DFT results

HSE06@PBE run on GaB₃N₄ [Imm2, no. 44] finished: calculated min. direct gap = 3.624 eV
GW (G0W0 from r2SCAN) run on AsSb3S3Te3 [Pm] finished: calculated band gap Eg = 0.41 eV
HSE run on Tl2ZnF4 [I4/mmm], +1% biaxial strain in the (001) plane finished: calculated min. direct gap = 4.968 eV, median optical transition energy E_med = 8.791 eV, strain energy = 0.410 meV atom⁻¹, direction-averaged in-plane stress σip (positive for tension) = 0.596 GPa
GW (G0W0 from HSE06) run on In3Al3P2As4 [P3m1] finished: calculated min. direct gap = 1.585 eV, median optical transition energy E_med = 5.061 eV
BEEF-vdW run on CuPb₅ [P4/mmm, no. 123] finished: DOS within ~0.2 eV of EF = 0.460 states/eV per atom
GGA-PBEsol run on BaHfSe₃ [I4/mcm, no. 140] finished: ΔHf = -1.64 eV atom⁻¹
r²SCAN run on Mo₂Ni₇ [C2/m, no. 12] finished: average volume per atom = 11.5 Å^3/atom
MACE-MPA-0 (machine-learned potential) run on CrMoN₂ [P4/mmm, no. 123] finished: average volume per atom = 9.6 Å^3/atom
r²SCAN run on Bi₂S₃ [P4̄2₁c, no. 114] finished: ρ_calc = 5.683 g/cm³, avg. NN distance rNN = 2.637 Å, length of lattice vector a = 9.352 Å, unit-cell parameter c = 6.871 Å, average first-shell bond length around the S site = 2.726 Å; vs lab value: Bi2S3 (bismuthinite, Pnma): density 6.78 g/cm³ (natural mineral)
PET-OMat-S (machine-learned potential) run on Rh₅TlAl₄ [P4/mmm, no. 123] finished: average volume per atom = 14.5 Å^3/atom
AM05 run on InFeGaF₆ [C2, no. 5] finished: net magnetization = 0.44 μB/atom
r²SCAN run on HoAl2 [Fd-3m] (remark: not the ground state) finished: ΔHf = -0.65 eV atom⁻¹
MACE-MPA-0 (machine-learned potential) run on BaZnSi [P63/mmc] finished: average volume per atom = 27.4 Å^3/atom; vs lab value: volume 26.90 Å³/atom (diffraction)
r²SCAN run on Sn₂TiS₆ [P3̄1m, no. 162] finished: direction-averaged hole mass mh (harmonic mean) = 0.690 m_0
GGA-PBEsol run on PtGe₄ [P3₁21, no. 152] finished: ΔHf = -0.19 eV atom⁻¹
PET-MAD-S 1.6 (machine-learned potential) run on Na₂CdPb [Cmcm, no. 63] (remark: without LO-TO splitting) finished: highest optical phonon frequency at Γ = 176 cm-1
r2SCAN+rVV10 run on wurtzite BeO finished: me* = 0.58 m_0
GGA-PBEsol run on La5InSe4 [I4/m] finished: ΔHf = -1.68 eV atom⁻¹
r²SCAN run on La2Co2O5 [Pbam] finished: DOS within ~0.4 eV of EF = 0.418 states/eV per atom, spin polarisation near the Fermi level = -62.22 %, largest local magnetic moment (spin contribution) = 2.192 Bohr magnetons
G0W0+BSE run on BaSrO4 [C2/m], at 16 GPa finished: binding energy of the lowest zero-momentum exciton = 1.264 eV, reflectance at 589 nm = 9.354 %, n at 589 nm = 1.881
r²SCAN run on VSn₂S₆ [C2/m, no. 12] finished: net magnetization = 0.11 μB/atom
r²SCAN run on Sc₂RuPt [Fm3̄m, no. 225] finished: ρ_calc = 9.496 g/cm³, avg. NN distance rNN = 2.799 Å, length of lattice vector a = 6.464 Å, mean distance d_avg of the 8 nearest atoms from the Pt site = 2.799 Å
mBEEF run on Ni3B2 [P4/mbm], at 6 GPa finished: average volume per atom = 8.0 Å^3/atom
r²SCAN run on Mn₂Ga₂AlIn [Cm, no. 8] (remark: doubtful) finished: ΔHf = -0.08 eV atom⁻¹
mBJ run on CSe2 [Pa-3] finished: direction-averaged hole mass mh (harmonic mean) = 1.398 m_0
rev-vdW-DF2 run on Pd₂SnS₆ [C2/m, no. 12] finished: average volume per atom = 19.4 Å^3/atom
TASK run on PbInAsSe [R3m, no. 160], on the lattice of CdInAsSe finished: DOS within ~0.2 eV of EF = 0.077 states/eV per atom
vdW-DF3-opt2 run on SrIrGe₃ [I4mm, no. 107], +1.5% uniaxial strain along [110] finished: DOS within ~0.2 eV of EF = 0.342 states/eV per atom
HSE run on In₂Al₄P₃Bi₃ [P3m1, no. 156] (remark: doubtful) finished: calculated band gap Eg = 0.25 eV
r²SCAN run on NaSn₂As₂ [R3̄m, no. 166] finished: DOS within ~0.2 eV of EF = 0.298 states/eV per atom
GGA-PBEsol run on LaNiSn₂ [Cmcm, no. 63], +1.6% biaxial strain in the (001) plane finished: DOS within ~0.2 eV of EF = 0.478 states/eV per atom, strain energy = 4.995 meV atom⁻¹, direction-averaged in-plane stress σip (positive for tension) = 2.169 GPa
SevenNet-0 (machine-learned potential) run on CoRhPtNi [Pmmm] finished: average volume per atom = 13.0 Å^3/atom